Within r²SCAN+D3(BJ), Al8Se5S3 in P3m1 is found to have a cell volume per atom of 23.7 Å3/atom. Within DFT-PBE, the potassium tantalum niobium oxide K2TaNbO6 in Fm-3m is found to have a cell volume per atom of 13.1 Å3/atom. the calcium cadmium fluoride Ca3CdF8 in Cmmm (-2% strain applied along the [001] axis) was studied in SevenNet-l3i5 (machine-learned potential), where its cell volume per atom equals 13.9 Å3/atom. SnS (tin(II) sulfide) in Pnma (-1.5% (100) biaxial strain) was studied in PET-MAD-S 1.6 (machine-learned potential), where its cell volume per atom equals 24.8 Å3/atom. In experiments on unstrained SnS (Pnma), the volume is 24.19 Å³/atom (diffraction). the Ag-Au-Sn compound Ag3Au3Sn2 in Pm was studied in PET-OMat-S (machine-learned potential), where its cell volume per atom equals 19.6 Å3/atom. the Fe-Pt compound Fe4Pt in I4/mmm was studied in DFT-PBE, where its formation enthalpy equals -0.06 eV/atom. Within vdW-DF-cx, Al1 Ga1 N4 Sb2 in Pm is found to have a calculated band gap of 0.52 eV. Within DFT-PBE, the Co-Cu compound CoCu in R-3m is found to have a magnetic moment per atom of 0.79 μ_B/atom. Within DFT-r2SCAN, Ge1 O6 Si1 Ti1 in P2 (-3% strain applied along the [010] axis) is found to have a calculated minimum vertical band gap of 4.892 eV. β-bismuth(I) iodide (+1.5% strain applied along the [100] axis) was studied in DFT (LDA), where its calculated minimum vertical band gap equals 0.715 eV. In the lab, BiI (C2/m) shows a band gap of 0.14 eV (ARPES on cleaved). InNbS4 in R-3m (at 5 GPa) was studied in DFT (LDA) (remark: doubtful), where its near-Fermi-level density of states (DOS, window half-width ≈ 0.2 eV) equals 0.493 states/eV per atom. Within revPBE, B2 RuZr is found to have a cell volume per atom of 17.7 Å3/atom. Experimentally, RuZr (Pm-3m) has a volume of 17.16 Å³/atom (diffraction). Within DFT (LDA), Co2RuSi6 in Immm is found to have a formation enthalpy of -0.49 eV/atom. Within DFT-r2SCAN, Ge2 Si1 Sn1 in P-4m2 is found to have a softest optical mode frequency at q = 0 (negative if unstable) of 52.11 cm^-1. the cobalt platinum nickel silicide CoPt3Ni2Si3 in P3m1 was studied in DFT-r2SCAN, where its lattice parameter along the a axis equals 3.833 angstrom, its cell length c equals 9.972 angstrom, its density equals 11.07 g cm⁻³ and its mean distance to the closest neighbouring atom equals 2.309 angstrom. LiNi6P4 in P-6m2 was studied in SevenNet-0 (machine-learned potential), where its single-crystal elastic constant C44 equals 32.14 GPa, its Voigt-Reuss-Hill Poisson ratio ν_VRH equals 0.404, its aggregate compressional wave velocity VP equals 5.992 km s⁻¹, its polycrystalline transverse sound velocity equals 2.404 km s⁻¹ and its Debye characteristic temperature from elastic data equals 355.8 K.